At the HSE06+D3 level, CO2 (Pa-3) (+3% uniaxial strain along [110], other dimensions held) shows an average nearest-neighbor distance ⟨dNN⟩ of 1.162 Å, a d_min(O–first shell) of 1.162 Å and a largest O–ligand distance in the first coordination shell of 1.162 Å.

According to r²SCAN, Ag2AlTlS4 (I-4) has an atomic volume of 23 A^3/atom.

According to r²SCAN, LaRuSnSi (P21/m) has a heat of formation of -0.8 eV atom⁻¹.

At the GGA-PBEsol level, RhNi2Cu2Al5 (P4mm) shows an atomic volume of 12 A^3/atom.

At the GGA-PBEsol level, Pt7NiGe4 (C2/m) shows an atomic volume of 15 A^3/atom.

At the GGA-PBEsol level, ordered PbS0.5Te0.5 (P2/m) shows an atomic volume of 30 A^3/atom.

According to r²SCAN, Hf2SnGeO8 (I-4m2) (+2.25% shear deformation between [110] and [001]) has an effective mass of electrons of 0.45 m_0.

According to PBEsol+D3(BJ), Tl2Ga2S3Se (R3m) (remark: doubtful: it includes the strain energy of another functional's geometry) has a heat of formation of -0.4 eV atom⁻¹.

In experiments on PdSe2 (Pbca), the volume is 21.20 Å³/atom (diffraction). According to GGA-PBEsol, PdSe2 (Pa-3) has an atomic volume of 19 A^3/atom.

At the r²SCAN level, Ti2VTe4 (P-1) (remark: doubtful) shows an atomic volume of 25 A^3/atom.

According to LDA, Pb2HfSnO6 (Fm-3m) has a heat of formation of -2.3 eV atom⁻¹.

According to r²SCAN+rVV10, La3Pt2Ge2 (Immm) has a density of electronic states g(E) within roughly 0.2 eV on either side of the Fermi level of 0.644 states/eV per atom.

According to PBEsol+D3, BeMg2Te3 (Cmc21) has a calculated E_gap of 2.4 eV.

At the GGA-PBEsol level, ScPtCo2 (P4/mmm) (remark: doubtful: it relaxed to a cell whose proportions differ from the given one's by over 8%; without LO-TO splitting) shows a highest optical phonon frequency at Γ of 285 cm⁻¹.

At the GGA-PBEsol level, ScSbSTe2 (Cm) shows a heat of formation of -0.4 eV atom⁻¹.

According to r²SCAN, TaNiCo4 (F-43m) (remark: doubtful) has a vL (polycrystal) of 5.392 km s⁻¹, a shear sound speed (polycrystalline) of 2.705 km s⁻¹ and a Debye temperature from elastic constants of 395.6 K.

At the r²SCAN level, SrCu2GeS4 (I-42m) (with the lattice vectors of CaCu2GeS4) shows a median optical excitation energy of 5.479 eV.

Measurements on SiO2 (P1) find a density of 2.281 g/cm³ (α-tridymite, triclinic (pseudo-orthorhombic)). According to GGA-PBEsol, silica (P1) has a unit-cell parameter a of 4.932 Å, a b of 7.104 Å, a c of 7.110 Å, a density of 1.934 g cm⁻³ and an average nearest-neighbor distance ⟨dNN⟩ of 1.621 Å.

In the lab, LuNi2 (Fd-3m) shows a volume of 14.69 Å³/atom (diffraction). At the MACE-MPA-0 (machine-learned potential) level, LuNi2 Laves phase (Fd-3m) shows an atomic volume of 15 A^3/atom.

According to PBE+U, Ba2CoCrO5 (Ima2) has a heat of formation of -2.4 eV atom⁻¹.

In the lab, Bi0.5Na0.5TiO3 (rhombohedral perovskite, R3c) shows a band gap of 3.3 eV. At the GGA-PBEsol level, bismuth sodium titanate (C2/m) shows a calculated E_gap of 2.8 eV.

At the r²SCAN level, nickeline (nickel arsenide) (P63/mmc) ((0001) biaxial strain, ε = +1.5%) shows a min. optical phonon freq. at Γ (imag. as negative) of 95.27 cm⁻¹.

According to rVV10, MoVS2Se2 (P-6m2) has a density of electronic states g(E) within roughly 0.2 eV on either side of the Fermi level of 0.423 states/eV per atom, a spin polarization near the Fermi level of -50.61 %, an isotropic shear modulus μ (Hill approximation) of 28.87 GPa, a Young's modulus (Voigt–Reuss–Hill average) of 72.56 GPa, a C11 of 164.9 GPa and a C12 of 43.30 GPa.

According to CAM-B3LYP, PdSeBr (C2/m) has a calculated minimum direct band gap of 5.091 eV.